Within SevenNet-0 (machine-learned potential), In2PSb in P3m1 is found to have a volume of 31.4 Å³/atom.
theta-CuGa2 in P4/mmm, no. 123 (-1.5% biaxial strain in the (001) plane) was studied in MACE-MPA-0 (machine-learned potential), where its volume equals 15.5 Å³/atom. As measured, unstrained CuGa2 (P4/mmm) has a volume of 15.59 Å³/atom (diffraction).